Q: What does r²SCAN+rVV10 give for Ta2NbB4S2 (P3m1)?
A: The volume is 12.3 Å3/atom.

Q: What does r²SCAN+rVV10 give for KGaRu2O6 (C2/m) (remark: the magnetic order is undecided)?
A: The magnetization M is 0.20 μ_B/atom.

Task: estimate the r²SCAN+rVV10 result for ThSeS (P4/nmm).
Answer: shear modulus 36.1 GPa and tensile modulus 95.8 GPa

Task: estimate the r2SCAN meta-GGA result for Cu2Mg(PO4)2 (P1).
Answer: maximum on-site magnetic moment 0.72 Bohr magnetons, Js 0.00 T and E(lowest non-FM order) − E(FM) -7 meV per magnetic atom

Q: What does r²SCAN+rVV10 give for K6Mg5(CO3)8 (R-3)?
A: The heat of formation is -2.11 eV per atom.

Task: estimate the r²SCAN+rVV10 result for CoO2 (P-31m).
Answer: heat of formation -1.12 eV per atom

Q: What does r2SCAN meta-GGA give for Ti4VSi2B (I4/mcm)?
A: The ρ_calc is 4.69 g/cm^3, the ΔE vs. competing phases is 87 meV per atom, the cohesive energy (E_coh) is 5.56 eV per atom and the Fermi-level density of states is 0.84 per eV per atom.

Task: estimate the diffusion Monte Carlo on cohesion (with LDA's fixed nodes) result for Be11CP6 (R3).
Answer: DMC cohesive energy 3.82 eV per atom

Q: What does r²SCAN+U+rVV10 give for Cs2CoCl4 (Pnma)?
A: The ρ_calc is 3.44 g/cm^3 and the ΔE vs. competing phases is -5 meV per atom.
Experiment gives it a density of 3.34 g/cm³ (K2SO4 type, electron diffraction).

Q: What does DFT (PBE) give for NaFe3O5 (P21)?
A: The magnetization M is 0.00 μ_B/atom.

Q: What does r2SCAN meta-GGA give for Fe5Ru4Ge3 (I4/mmm)?
A: The magnetization M is 1.24 μ_B/atom.

Q: What does G0W0 with the Bethe-Salpeter equation (from r²SCAN) give for MgH(BH4) (I212121)?
A: The lowest G₀W₀-BSE excitation energy at Q = 0 is 5.96 eV and the calculated excitonic binding energy entering the optical bandgap is 1.80 eV.

Q: What does r2SCAN meta-GGA give for NaMn4O8 (C2/m) (element: Na)?
A: The energy above hull after full Na removal is 133 meV per atom.

Q: What does HSE06 hybrid DFT give for Bi2TeS2 (R3m)?
A: The calculated band gap is 1.21 eV.

Q: What does r2SCAN meta-GGA give for ThMnAl (Amm2)?
A: The calculated band gap is 0.00 eV.

Q: What does r2SCAN meta-GGA give for Lu2NpSc2Pt5 (P21/m)?
A: The ρ_calc is 13.50 g/cm^3, the ΔE vs. competing phases is 14 meV per atom, the cohesive energy (E_coh) is 6.23 eV per atom and the Fermi-level density of states is 0.55 per eV per atom.

Task: estimate the DFT (PBE) result for cubic RbBH4 (F-43m).
Answer: volume 14.5 Å3/atom

Task: estimate the r2SCAN meta-GGA result for Bi2WO6 (C2/m).
Answer: magnetization M 0.00 μ_B/atom

Task: estimate the r²SCAN+U result for Rb4Co3O8 (P-4).
Answer: calculated band gap 0.00 eV

Q: What does r2SCAN meta-GGA give for TlOCN (Ima2)?
A: The heat of formation is -0.53 eV per atom.

Q: What does r2SCAN meta-GGA give for Cu2HgGeS4 (Pc)?
A: The ρ_calc is 5.51 g/cm^3, the ΔE vs. competing phases is 11 meV per atom and the cohesive energy (E_coh) is 3.36 eV per atom.
In the lab, Cu2HgGeS4 (low-temperature tetragonal, I-42m) shows a density of 5.5339 g/cm³ (calculated from X-ray cell).

Q: What does the learned potential PET-OMATPES, at its own relaxed structure and not DFT's give for KUVO6 (Cmcm)?
A: The volume after relaxation with a machine learning potential is 14.78 Å3/atom, the ML-potential energy of formation for structures optimised with the same potential is -2.659 eV per atom and the ML-potential decomposition energy (negative if stable, all structures relaxed with the same potential) is 239 meV per atom.
In experiments on KUVO6 (P21/c), the volume is 15.65 Å³/atom (diffraction).

Task: estimate the r2SCAN meta-GGA result for NbReSi4 (P4/mmm).
Answer: heat of formation -0.39 eV per atom

Q: What does r2SCAN meta-GGA give for Zr2I3Br3 (P-62m)?
A: The magnetization M is 0.00 μ_B/atom.